hafnium cobalt germanide (HfCo$_6$Ge$_6$) (space group #191), biaxially strained by +2.4% in the (0001) plane / GGA-PBEsol / lattice parameter along the a axis 5.099 angstrom / unit-cell edge length c 7.587 angstrom / crystallographic density D$_x$ 9.409 g/cm³ / average nearest-neighbor distance 2.418 angstrom / shortest bond length from Hf to its first coordination sphere 2.576 angstrom / d$_{max}$ from Hf to its first coordination shell 3.174 angstrom
potassium tetrafluorochlorate (KClF$_4$) (space group #140), fixed KBrF$_4$ cell / r²SCAN / average nearest-neighbor distance 1.979 angstrom / average Cl-site bond length (4 nearest neighbors) 1.820 angstrom
Br1 Ni3 P1 Sb2 (space group #5), uniaxially strained by +2.25% along [100] / GGA-PBEsol / d$_{max}$ from Br to its first coordination shell 2.417 angstrom
Cu3 Se2 Te1 (space group #156), biaxially strained by +2% in the (0001) plane / GGA-PBEsol / lattice parameter along the a axis 4.040 angstrom / unit-cell edge length c 17.70 angstrom / crystallographic density D$_x$ 6.321 g/cm³ / average nearest-neighbor distance 2.442 angstrom / shortest bond length from Te to its first coordination sphere 2.516 angstrom / d$_{max}$ from Te to its first coordination shell 2.635 angstrom
As1 Ga3 O12 P2 (space group #5), biaxially strained by +0.8% in the (001) plane / GGA-PBEsol / E(ε) − E(0) 0.112 meV atom⁻¹ / mean in-plane normal stress in the tension-positive convention 0.498 GPa
manganese selenate (MnSeO$_4$) (space group #63), spin-restricted / PBE+U (remark: doubtful: it includes the strain energy of another functional's geometry) / total energy relative to the ferromagnetically initialized calculation 3945 meV per Mn atom
S1 Se1 Sn1 Zn1 (space group #160) / GGA-PBEsol / electron effective mass m* 0.39 m_e
nickel (Ni) (space group #229), at 2.5 gigapascals / MEAM (force field) / V/N 10.8 Å³ per atom [experiment: Ni (Fm-3m) at ambient pressure: volume = 10.94 Å³/atom (293 K, diffraction)]
In1 Sb3 Te6, atomically thin sheet / PBEsol+D3(BJ) (remark: doubtful) / ionization energy 4.92 eV
calcium lanthanum scandium oxide (CaLaScO$_4$) (space group #107) / r²SCAN (remark: doubtful: two programs disagree under PBEsol) / unit-cell edge length c 11.73 angstrom
Sb1 Se4 V1 (space group #187) / LDA / density of states within about 0.2 eV of the Fermi energy 0.466 states/eV per atom / spin polarisation of the electronic states near the Fermi level -27.61 % / maximum spin magnetic moment on a single atom 1.127 μB
ordered AlP$_{0.5}$As$_{0.5}$ (space group #31) / PET-OMat-S (machine-learned potential) / V/N 22.1 Å³ per atom
ceria (CeO$_2$) (space group #136) / LDA (remark: without LO-TO splitting) / highest-frequency Γ mode without LO–TO splitting 654 cm^-1 [experiment: CeO2 (cubic fluorite, Fm-3m): highest zone-centre phonon = 464 cm⁻¹ (ceramic, 300 K, Raman scattering)]
C1 Cr1 Hf1 Si1 (space group #160), at 6 gigapascals / LDA / density of states within about 0.2 eV of the Fermi energy 0.528 states/eV per atom / average Fermi velocity 2.359 10⁵ m/s
Cu (space group Fm-3m) / GGA-PBEsol (remark: doubtful) / bulk modulus 164 GPa [experiment: bulk modulus = 138 GPa (293 K, 99.9% purity)]
ordered PbSe$_{0.5}$Te$_{0.5}$ (space group #156) / GGA-PBEsol / theoretical electronic band gap 0.83 eV [experiment: PbSe0.5Te0.5 (alloy, Fm-3m): band gap = 0.3 eV (300 K, optical gap)]
Cd8 Ge2 Si1 Sn1 (space group #139) / LDA / lattice parameter along the a axis 6.572 angstrom / unit-cell edge length c 12.39 angstrom / crystallographic density D$_x$ 7.390 g/cm³ / average nearest-neighbor distance 2.742 angstrom
zirconium iron germanide (ZrFe$_6$Ge$_6$) (space group #191) / LDA / density of states within about 0.4 eV of the Fermi energy 1.032 states/eV per atom / spin polarisation of the electronic states near the Fermi level -35.48 % / maximum spin magnetic moment on a single atom 1.398 μB [experiment: ordered moment = 1.96 μB (for Fe, 2 K, powder neutron diffraction)]
niobium molybdenum selenide (NbMo$_2$Se$_4$) (space group #12), uniaxially strained by +1% along [001] / SevenNet-l3i5 (machine-learned potential) / E(ε) − E(0) 0.159 meV atom⁻¹ / σ (uniaxial, tension positive) 0.232 GPa
α-gallium nitride / RPBE / theoretical E$_g$ (direct) 1.623 eV [experiment: band gap = 3.44 eV (hexagonal, 298 K)]
C2 Si1 Ti1 (space group #186) / GGA-PBEsol / theoretical E$_g$ (direct) 1.005 eV
vanadium dioxide(R) / GGA-PBEsol / V/N 9.6 Å³ per atom [experiment: volume = 9.77 Å³/atom (diffraction)]
2H-AgGaO2 (space group P63/mmc) / PET-OMat-S (machine-learned potential) / lowest zone-center optical phonon frequency (negative if imaginary) 35.15 cm^-1
copper indium diselenide (CuInSe$_2$) (space group #115), uniaxially strained by +2% along [001] / HSE / theoretical E$_g$ (direct) 0.578 eV [experiment: unstrained CuInSe2 (I-42d): band gap = 1.04 eV (298 K)]